DFT results

HSEsol run on Cs4HClBr2 [P2/m, monoclinic], tellurium substituting for chlorine, substituted fraction x = 1/4 finished: computed widest gap near the Fermi level = 3.295 eV, computed gap between filled and empty levels = 0.783 eV, net spin moment of the cell = 1 μB, largest spin moment on one atom = 0.780 μB
HSE06 run on Cs2ZnP2Se6 [P-1, triclinic], aluminum substituting for zinc, substituted fraction x = 1/4 finished: computed widest gap near the Fermi level = 1.160 eV, computed gap between filled and empty levels = 1.115 eV, net spin moment of the cell = 1 μB, largest spin moment on one atom = 0.236 μB
HSE06 run on SnGeBi2Te5 [R3m] finished: computed widest gap near the Fermi level = 0.419 eV, computed gap between filled and empty levels = 0.419 eV
PBEsol run on MgAl2Se4, two-dimensional structure finished: computed widest gap near the Fermi level = 1.284 eV, computed gap between filled and empty levels = 1.284 eV
r²SCAN run on MgSb4Te7 [P-3m1], neutral Mg vacancy, 48-atom cell finished: computed widest gap near the Fermi level = 0.305 eV, computed gap between filled and empty levels = 0.000 eV
HSE06+D3(BJ) run on germanium disulfide [P42/nmc, tetragonal], magnesium substituting for germanium, substituted fraction x = 1/8 finished: computed widest gap near the Fermi level = 2.088 eV, computed gap between filled and empty levels = 0.000 eV; vs lab value: undoped GeS2 (amorphous, glass): optical gap 3.2 eV (approximate)
HSE03 run on beta-Li3TaO4 [C2/c] finished: computed widest gap near the Fermi level = 5.978 eV, computed gap between filled and empty levels = 5.978 eV; vs lab value: smallest direct gap 4.85 eV (diffuse reflectance)
HSE06 run on Li2InGaS4 [I-4, tetragonal], lead substituting for gallium, substituted fraction x = 1/4 (remark: doubtful) finished: computed widest gap near the Fermi level = 1.245 eV, net spin moment of the cell = 0.500 μB, largest spin moment on one atom = 0.080 μB